At the DFT-r2SCAN level, Li3Tl (Fm-3m) shows a volume of 18.4 Å^3/atom. Measurements on Li3Tl (Fm-3m) find a volume of 18.55 Å³/atom (diffraction).
According to a learned potential, on a structure that the potential relaxed and DFT didn't, Ba4Ge (Im-3m) has a V_MLIP (MLIP-relaxed geometry, not DFT-relaxed) of 49.21 Å^3/atom, a MLFF formation energy E_form of the MLFF-optimised structure without DFT re-optimisation of -0.149 eV/atom and an energy relative to competing phases from a machine-learning potential, on a geometry optimized with the potential but not with DFT of 202 meV per atom.
At the r2SCAN+rVV10, from the optical spectrum level, Be2NaAs2 (I4/mmm) shows a free-carrier plasma frequency ωp of 5.24 eV.
At the r2SCAN+rVV10 level, Cs2Sn2O3 (I4/mmm) shows a CBM effective mass of 0.86 mₑ.
According to DFT-r2SCAN, gallium sesquitelluride (Cc) has a magnetic moment of 0.00 μB per atom.
At the DFT-r2SCAN level, Zn4Y3CsTe2 (R3m) shows a magnetic moment of 0.00 μB per atom.
At the DFT-r2SCAN level, TiHf2Sb (Cmcm) shows a volume of 20.3 Å^3/atom.
At the r2SCAN with independent particles and HSE06's gap, where absorption reaches 1 per μm level, BaTeI (C2/m) (gap: HSE06, wavelength: 589, thickness: 500) (remark: by direct transitions alone, 0.04 eV above the indirect gap) shows an optical absorption edge taken at α = 1 μm⁻¹ of 1.53 eV.
According to r2SCAN+rVV10, averaged at 300 K, NaCaI3 (Pnma) has an average hole effective mass of 1.28 mₑ.
According to DFT-HSE06, MnK2AsCl (P4/nmm) has a theoretical lowest direct bandgap of 1.61 eV.
At the r2SCAN+rVV10 level, IrAg2I6 (R-3) shows a formation energy from the elements of -0.19 eV/atom.
At the DFT-HSE06 level, gamma-tellurium(IV) oxide (P212121) shows a static relative permittivity of 14.0. As measured, TeO2 (P41212) has a static permittivity of 23.4 (single crystal, 298 K).
At the linear response in PBEsol level, rock-salt tantalum(IV) carbide shows an electron-phonon mass enhancement parameter λ of 0.76. As measured, it has an electron–phonon coupling constant of 0.62.
At the rev-vdW-DF2 level, TlIrBr6 (R-3m) shows a ρ of 5.16 g/cm³ and an E_compound − E_competing phases of 51 meV per atom.
According to r2SCAN+rVV10, LiTe (Cmcm) has a ρ of 4.26 g/cm³, an E_compound − E_competing phases of 160 meV per atom, a cohesive energy Ec of 2.79 eV/atom and a DOS(EF) of 0.22 per eV per atom.
At the DFT (LDA) level, Pb2Sc2Ca2O (I4/mmm) shows a formation energy from the elements of -1.49 eV/atom.